Simulation summary

| Crystal | Symmetry | System | Method | Remark | Result | measured |
|---|---|---|---|---|---|---|
| TaVH | Cm | (001) plane strained biaxially by -3% | GGA-PBEsol | - | calculated band gap 0.00 eV | - |
| CdNi2Br6 | - | two-dimensional structure, -1% in-plane uniaxial strain perpendicular to the shortest lattice vector | MACE-MPA-0 (machine-learned potential) | - | energy relative to the unstrained structure 0.433 meV atom⁻¹; uniaxial stress (tension positive) -0.327 N/m | - |
| GdLaBr6 | - | two-dimensional structure | GGA-PBE | - | IP 7.62 eV | - |
| InAlN2 | Pna21 | - | DFT-LDA | - | enthalpy of formation -1.14 eV/atom | - |
| Zr3Sc | Pm-3m | - | DFT-LDA | doubtful | density of states at the Fermi level 1.632 states/eV per atom | - |
| IrMoO5 | Amm2 | +4.5% biaxial strain in the (001) plane | MACE-MPA-0 (machine-learned potential) | - | energy relative to the unstrained structure 61.81 meV atom⁻¹; mean biaxial stress (tension positive) 14.87 GPa | - |
| Sn2Si3CGe4 | Imm2 | +2% biaxial strain in the (001) plane | GGA-PBEsol | - | cell volume per atom 21.7 Å³/atom | - |
| InGaAlP3 | P3m1 | 17% unlike-species pairs, P3m1 ordering | MACE-MPA-0 (machine-learned potential) | - | energy per atom referenced to the P3m1-ordered phase with 33% unlike pairs -0.227 meV atom⁻¹ | - |
| TaMoSe4 | P-6m2 | - | PBE+D3(BJ) | - | enthalpy of formation -0.73 eV/atom | - |
| Au3Cu4 | Imm2 | (001) plane strained biaxially by +2% | r²SCAN+rVV10 | - | mean density of states in a window of roughly ±0.2 eV centred on EF 0.273 states/eV per atom | - |
| Pt3NiSi4 | Cmc21 | - | PW91 | - | calculated band gap 0.00 eV | - |
| HfTiO4 | C2/m | +1.5% uniaxial strain along [010] | GGA-PBEsol | - | energy relative to the unstrained structure 2.044 meV atom⁻¹; uniaxial normal stress (compression negative) 3.586 GPa | - |
| BAl3Sb4 | Pmm2 | - | r²SCAN | - | mean density of states in a window of roughly ±0.2 eV centred on EF 0.296 states/eV per atom | - |
| chalcopyrite AgInS2 | I-42d | (110) plane strained biaxially by +2% | GGA-PBEsol | - | strain component in the direction normal to (110) -2.125 % | - |
| chalcopyrite CuBS2 | - | (001) plane strained biaxially by +2.4% | GGA-PBEsol | without LO-TO splitting | top zone-centre optical mode 648 1/cm | - |
| BiAlO3 | R3 | - | GGA-PBE | doubtful: the result may have an error that comes from the set-up or the analysis | average distance from the Bi site to the atoms in its nearest-neighbour shell 2.386 Å | - |
| Ta2WRu9 | P4/mmm | (001) plane strained biaxially by -0.5% | SevenNet-0 (machine-learned potential) | - | cell volume per atom 14.8 Å³/atom | - |
| YSc2GaN4 | C2/m | - | PET-OMAD-S (machine-learned potential) | - | enthalpy of formation -1.47 eV/atom | - |
| hcp Au | P63/mmc | -0.5% biaxial strain in the (11-20) plane | optB88-vdW | - | cell volume per atom 18.5 Å³/atom | unstrained Au (P63/mmc): volume 17.77 Å³/atom (diffraction) |
| Li4CoCuIn2 | R3m | +1.5% equibiaxial strain in (11-20), other strain components zero | MACE-MPA-0 (machine-learned potential) | - | energy relative to the unstrained structure 2.426 meV atom⁻¹; mean biaxial stress (tension positive) 1.597 GPa | - |
| Ti3C2 MXene | P63/mmc | at 8 GPa | GGA-PBEsol | doubtful | mean density of states in a window of roughly ±0.2 eV centred on EF 0.275 states/eV per atom | - |
| ScCu2AlO4 | C2/m | +1.5% equibiaxial strain in (001), other strain components zero | GGA-PBEsol | - | average nearest-neighbor distance ⟨dNN⟩ 1.896 Å; minimum first-shell coordination distance d_min of Al 1.914 Å; maximum first-shell Al–neighbour separation r_max 1.988 Å | - |
| FeCo | Pm-3m | - | LDA (VWN) | - | mean density of states in a window of roughly ±0.2 eV centred on EF 0.807 states/eV per atom; spin polarisation of the electronic states near the Fermi level -68.00 %; maximum local spin moment 2.644 Bohr magnetons | ordered moment 2.8 μB (for Fe, ordered alloy, approximate, neutron diffraction and magnetization) |
| CSi7 | R3m | - | PET-OMat-S (machine-learned potential) | without LO-TO splitting | top zone-centre optical mode 730 1/cm | - |
| CdTe | P63/mmc | - | DFT-LDA | - | mean density of states in a window of roughly ±0.2 eV centred on EF 0.241 states/eV per atom; ⟨vF⟩ 4.562 10⁵ m/s | - |
| cubic HgTe | F-43m | - | DFT-LDA | - | longitudinal acoustic velocity (polycrystalline average) 2.882 km s⁻¹; transverse elastic wave velocity in the polycrystal 1.369 km s⁻¹; θD from elastic constants 142.7 K | longitudinal speed of sound 2.76 km/s (298 K), Debye temperature 141.5 K |
| HfMo3N4 | P-3m1 | (0001) plane strained biaxially by -1.5% | PET-OMAD-S (machine-learned potential) | - | energy relative to the unstrained structure 7.993 meV atom⁻¹; mean biaxial stress (tension positive) -8.678 GPa | - |
| LiAlO2 | R-3m | - | HSE | - | calculated band gap 5.47 eV | - |
| CsInZr2O6 | P4/mmm | - | SevenNet-l3i5 (machine-learned potential) | without LO-TO splitting | top zone-centre optical mode 745 1/cm | - |
| LaH2F | P6/mmm | -1% uniaxial strain along [11-20] | HSE06@PBE | - | calculated band gap 3.20 eV | - |
| MoSiC2 | R3m | - | PET-OMat-S (machine-learned potential) | - | cell volume per atom 11.6 Å³/atom | - |
| CdSnO3 | C2/m | (001) plane strained biaxially by -1% | r²SCAN | - | energy relative to the unstrained structure 1.572 meV atom⁻¹; mean biaxial stress (tension positive) -1.580 GPa | - |